DFT results

Compound; Space group; Case; measured; Functional; Remark; Calculated band gap [eV]
Cs2SeS2; No. 36; -; -; M06-2X; -; 4.4
Mn5CoNi; No. 160; +2% biaxial strain in the (0001) plane, other dimensions held; -; LDA; -; 0.0
Cd4SeTeS2; No. 38; +1.6% biaxial strain in the (100) plane; -; PBEsol; doubtful: the gap is so narrow that the bands may be crossed or inverted; 0.1
In5PAs4; No. 44; +1.5% biaxial strain in the (100) plane; -; PBEsol0; doubtful: the k-mesh, or the interpolation on it, may be too coarse; 0.8
ReNiZn4Cd2; No. 123; -; -; LDA; -; 0.0
Ga5N3Se3; No. 25; -; -; HSE06; -; 0.0
Ni3Au; No. 194; -; -; HSEsol; -; 0.0
Y2WMoSi2C; No. 8; +2% uniaxial strain along [001]; -; HSE06; -; 0.0
Ba2Pt3CuSn4; No. 115; +4.5% uniaxial strain along [001]; -; AM05; -; 0.0
Ta2VFe3; No. 166; +4.5% biaxial strain in the (0001) plane, other dimensions held; -; PBEsol; -; 0.0
BaSc2Te4O12; No. 2; -; -; HSE06; -; 4.9
Mn6C2O; No. 136; -; -; HSE12; -; 0.0
Cu2HgSnS4; No. 121; -2% biaxial strain in the (001) plane; unstrained Cu2HgSnS4 (I-42m): band gap 0.83 eV (powder, UV/Vis/NIR diffuse reflectance); r2SCAN-L; -; 0.0
spinel CdCr2Se4; -; -; band gap 1.3 eV (spinel, 298 K, approximate); HSE03; -; 1.1
YbAsO4; I41/amd; -1.5% uniaxial strain along [001]; -; HSE06; 4f levels left out; 6.1
W5MoN6; No. 156; -1% biaxial strain in the (0001) plane; -; BEEF-vdW; -; 0.0
RuCuAl2; No. 123; -; -; WC; -; 0.0
Sr3PtAl2InPb2; Amm2; -; -; LDA; -; 0.0
CsGeSbI6; No. 149; -; -; evGW0@r2SCAN; -; 3.8
Ga5Bi2AsSb2; No. 119; -; -; WC; -; 0.0
LiGaTe2; No. 140; -; LiGaTe2 (chalcopyrite, I-42d): band gap 2.31 eV; PBEsol; -; 0.0
Ru11Si5; Pm-3m; on the lattice of Fe11Si5; -; HISS; doubtful; 0.6
Sc6Pd2Ga3Sn; No. 107; -; -; r2SCAN-L; -; 0.0
CH6F6N3As; No. 166; at 3 GPa; -; B3LYP; -; 5.1